Computed values

Compound, Space group, System, experimental value, Functional, Result
Ti2TcH2, I4/mmm, -, -, r2SCAN meta-GGA, "lowest principal value of ρ_e-ph at 300 K from the r2SCAN functional 14.09 uOhm cm; maximum-to-minimum directional resistivity ratio from the r²SCAN functional 1.1; phonon-limited resistivity at 77 K from the Ziman formula (r2SCAN) 1.50 uOhm cm; r2SCAN relative temperature coefficient of the electron-phonon resistivity, d(ln ρ)/dT, at 300 K 0.413 % per K; r2SCAN Drude scattering time τ at 300 K 16.8 fs; intraband plasma energy at the r2SCAN level 4.41 eV"
Tl₄Te₃, I-43d, -, -, DFT (PBEsol), fully quasi-harmonic average linear thermal expansivity at 300 K using the PBEsol functional 36.9 ppm/°C; fraction of the positive thermal expansion canceled by negative-Grüneisen modes at 300 K (PBEsol) 0.0 %; adiabatic compression heating coefficient at 300 K calculated with PBEsol 18.5 K/GPa
Rb₂PtSe₂, Immm, "temperature: 300, bands: hse06, carriers: holes, doping: 19", -, r2SCAN's bands fitted to HSE06's (with spin-orbit coupling), SOC-included HSE06 gap of the input bands 2.06 eV
LiNiB, Cmcm, -, -, r2SCAN meta-GGA, energy width of the hyperbolic regime 0.00 eV; C* value in CIELAB colour space 10; CIE 1976 lightness (L*) 71; red–green coordinate a* 4; b* component in CIE L*a*b* color space 9; lowest principal plasma energy 2.91 eV
ZrTi2O, Cmmm, -, -, r2SCAN meta-GGA, ρ 5.69 g/cm^3; energy above the lowest-energy combination of other phases -33 meV per atom; cohesive energy (E_coh) 6.03 eV atom⁻¹; DOS at the Fermi level 0.57 per eV per atom
MgZnGa, Pnma, -, -, r2SCAN meta-GGA, ρ 5.06 g/cm^3; energy above the lowest-energy combination of other phases 25 meV per atom; cohesive energy (E_coh) 2.14 eV atom⁻¹; DOS at the Fermi level 0.25 per eV per atom
AgCl, Pm-3m, -, AgCl (Fm-3m): volume = 21.33 Å³/atom (diffraction), r2SCAN+rVV10, atomic volume 19 A^3/atom
BaC₂O₂N₂, R-3c, -, -, r2SCAN+rVV10, pressure coefficient of the mean refractive index 13.17 10⁻³ per GPa; largest longitudinal-mode acousto-optic figure of merit 10.69 10⁻¹⁵ s³/kg; maximum n⁷p²/(ρv) for Brillouin scattering 324.6 10⁻⁹ m² s/kg
BaAuSb, P6₃/mmc, "wavelength: 633, thickness: 10", -, r2SCAN meta-GGA, solar absorptance of a flat surface 58 %; light transmittance τ_v for a 10-nm-thick layer 24 %; energy width of the hyperbolic regime 0.00 eV
Cs₂AlH₅, P4/mmm, -, -, HSE06 hybrid DFT, calculated minimum vertical gap between the valence and conduction bands 3.67 eV
Ir3AgZn2Al2, P4/mmm, -, -, r2SCAN meta-GGA, formation energy -0.6 eV atom⁻¹
Na₂Ti₂O₅, C2/m, -, -, "r2SCAN, at 0 K, by one route", P_sp 0.0 μC cm⁻²
LiNiO2, C2/m, -, "LiNiO2 (R-3m): highest zone-centre phonon = 545 cm⁻¹ (powder, Raman scattering)", r2SCAN meta-GGA, lowest optical phonon frequency at Γ 232 cm-1; highest zone-centre vibrational wavenumber excluding the longitudinal-optical (LO) shift 602 cm-1
KBi(CO₃)₂, R-3, -, -, r2SCAN meta-GGA, atomic volume 15 A^3/atom
FeRuOs₄, P-6m2, -, -, r2SCAN meta-GGA, root mean square Fermi velocity 5.10 10⁵ m/s
KBCN, Ima2, -, -, r2SCAN+rVV10, atomic volume 18 A^3/atom